Simulation summary

Q: What does HSE06 with spin-orbit coupling give for orthorhombic Cu$_{3}$PSe$_{4}$ (Pmn2$_{1}$, No. 31)?
A: The calculated E$_{gap}$ is 1.02 eV.
In experiments on Cu3PSe4 (Pmn21), the band gap is 1.35 eV (optical band gap).

Task: estimate the DD-RSH-CAM with spin-orbit coupling result for tetragonal NaCsTe (P4/nmm, No. 129).
Answer: calculated E$_{gap}$ 3.52 eV

Task: estimate the DD-r²SCANH with spin-orbit coupling result for Na4Al3Si3O12I (P-43n).
Answer: calculated E$_{gap}$ 7.32 eV

Q: What does DFT (PBEsol) give for trigonal Ti$_{4}$La$_{4}$SrO$_{15}$ (P-3c1, No. 165)?
A: The calculated E$_{gap}$ is 2.77 eV.
Experimentally, it has a band gap of 3.82 eV (powder, diffuse reflectance onset).